Benchmark for cubic CaZrO3 (Pm-3m)

Volume: calculated: MS2 13.9 Å³/atom; PBEsol 13.76 Å³/atom; r2SCAN 13.9 Å³/atom; SOGGA11-X 13.92 Å³/atom; HSE06 13.81 Å³/atom; vdW-DF3-opt1 13.82 Å³/atom; revTPSS 14.03 Å³/atom; rSCAN 13.87 Å³/atom; r2SCAN50 13.51 Å³/atom; vdW-DF3-opt2 13.9 Å³/atom; PBE0 13.81 Å³/atom; PBE+D3 13.92 Å³/atom; PBE 14.15 Å³/atom; LDA 13.43 Å³/atom | measured: 12.99 Å³/atom (diffraction)
Lattice constant a: calculated: rev-vdW-DF2 4.117 Å; optB86b-vdW 4.114 Å; BLYP 4.168 Å; LAK 4.138 Å; HSE06+D3 4.073 Å; HSE06 4.102 Å; LDA 4.064 Å; PBEsol 4.098 Å; r2SCAN 4.112 Å; RPBE 4.167 Å; PBE0 4.102 Å; PBE 4.136 Å; MS2 4.111 Å; vdW-DF3-opt2 4.111 Å | measured: 4.02 Å (diffraction)